r2SCAN run on γ-MnO₂ (space group C2/m, #12) (remark: not the ground state) finished: volume = 9.7 Å³ per atom; vs expt.: volume 9.73 Å³/atom (diffraction)
rev-vdW-DF2 run on ZnIn₂Se₄ (space group Cm, #8) finished: volume = 26.7 Å³ per atom; vs expt.: ZnIn2Se4 (I-4): volume 26.60 Å³/atom (diffraction)
r2SCAN run on Cs₂AgPbBr₆ (space group I4/m, #87) finished: volume = 35.8 Å³ per atom
PBEsol run on NpOS (space group P4/nmm, #129) finished: volume = 15.4 Å³ per atom; vs expt.: volume 16.23 Å³/atom (diffraction)
r²SCAN+D3(BJ)-ATM run on CsCdTlCl₆ (space group P312, #149) finished: volume = 34.3 Å³ per atom
r2SCAN run on Au₂Ag₃ (space group C2/m, #12) finished: volume = 17.4 Å³ per atom
PET-OMAD-S (machine-learned potential) run on Cd5HgS2Se4 (space group P1) finished: volume = 27.0 Å³ per atom
AM05 run on SrAs₂Se₂S₂ (space group P1, #1) finished: volume = 27.9 Å³ per atom